full-Heusler TiPd2Sn
functional: OFR2
calculated energy band gap: 0.00 eV

Cs2CaMgF6 in Fm-3m
functional: PBEsol
incompressibility: 61 GPa

tantalum(IV) oxide in P-3m1
functional: LDA
average volume per atom: 11.9 Å3/atom
experiment: TaO2 (I41/a): volume 11.31 Å³/atom (diffraction)

Hf2TiSe3S3 in P1
functional: rVV10
average volume per atom: 23.3 Å3/atom

Ca5OSe4 in I-4m2
functional: PBEsol
elastic stiffness coefficient c33: 50.03 GPa
elastic stiffness coefficient c44: 3.26 GPa
Voigt-Reuss-Hill Poisson ratio ν_VRH: 0.403

W3MoSe2Te6 in P3m1, +2.4% uniaxial strain along [1-100]
functional: HSE06
calculated energy band gap: 0.47 eV

Mn4S3Se in Cm, on the lattice of Cd4S3Se
functional: r2SCAN
remark: without LO-TO splitting
highest Γ-point phonon frequency: 244 1/cm

wurtzite beryllium telluride, +1.5% biaxial strain in the (11-20) plane, other dimensions held
functional: r2SCAN
ΔE vs. the undeformed cell: 4.638 meV per atom
half-trace of the in-plane stress tensor (compression negative): 2.139 GPa

Ti2AlAg in P4/mmm
functional: HSE12
average volume per atom: 16.4 Å3/atom

IrPS in P213, +1.2% uniaxial strain along [001]
functional: r2SCAN
wavenumber of the lowest-lying optical phonon at the Brillouin zone centre (negative if imaginary): 137.4 1/cm

ScInAl2N4 in R3m, +0.5% biaxial strain in the (0001) plane
functional: PBEsol
average volume per atom: 10.2 Å3/atom

Mg2ScPd3 in P4/mmm, -1.5% uniaxial strain along [110]
functional: r2SCAN
lattice parameter along the a axis: 3.231 Å
lattice parameter c: 9.431 Å
mass density: 6.966 g/cm³
mean nearest-neighbour distance: 2.748 Å
shortest bond length from Sc to its first coordination sphere: 2.775 Å
longest Sc bond length in the first coordination shell: 2.808 Å

Cd2HgZnS4 in R3m, +3% uniaxial strain along [1-100], other dimensions held
functional: HSE06
calculated minimum direct band gap: 1.476 eV
ΔE vs. the undeformed cell: 6.152 meV per atom
uniaxial normal stress (compression negative): 2.673 GPa

Pd8Zn in I4/mmm
functional: r2SCAN
average volume per atom: 14.7 Å3/atom

plumbous oxide in P63mc
functional: LDA
remark: without LO-TO splitting
highest Γ-point phonon frequency: 505 1/cm

MgLaAg2 in R-3m
functional: PET-OMAD-S (machine-learned potential)
GH: 18.13 GPa
Hill Young's modulus EH: 48.77 GPa
elastic stiffness coefficient c11: 84.00 GPa
elastic stiffness coefficient c12: 44.71 GPa
elastic stiffness coefficient c13: 37.14 GPa
elastic stiffness coefficient c33: 70.06 GPa

Sr3BaS4 in Pm-3m
functional: PBEsol
elastic stiffness coefficient c44: 23.39 GPa
Voigt-Reuss-Hill Poisson ratio ν_VRH: 0.244
longitudinal wave velocity of the polycrystalline aggregate: 4.885 km s⁻¹
speed of sound (shear waves, polycrystal): 2.844 km s⁻¹
ΘD (elastic): 309.2 K

Cs2AcLaS3O in Pm
functional: HSE06
calculated minimum direct band gap: 3.435 eV

Ga2AlInAs3Sb in Cm, +2% biaxial strain in the (100) plane
functional: PBEsol
ΔE vs. the undeformed cell: 7.994 meV per atom
half-trace of the in-plane stress tensor (compression negative): 2.431 GPa

BaCaBiTaO6 in Cm, on the lattice of BaSrBiTaO6
functional: HSE06
calculated energy band gap: 3.90 eV

BeCd3Te2Se2 in Cmm2
functional: MS2
remark: doubtful: it includes the strain energy of another functional's geometry
formation energy per atom: -0.49 eV/atom

Mg2AuGaSe4 in I-42m, at 4 GPa
functional: PET-OMat-S+D3(BJ) (machine-learned potential)
average volume per atom: 23.6 Å3/atom

Y2Zn2AsSbO2 in P4mm
functional: PET-MAD-S 1.6 (machine-learned potential)
elastic stiffness coefficient c44: 16.48 GPa
Voigt-Reuss-Hill Poisson ratio ν_VRH: 0.326
longitudinal wave velocity of the polycrystalline aggregate: 4.316 km s⁻¹
speed of sound (shear waves, polycrystal): 2.195 km s⁻¹
ΘD (elastic): 277.6 K

GaAlSe3 in Cc
functional: WC
remark: doubtful: it includes the strain energy of another functional's geometry
formation energy per atom: -0.68 eV/atom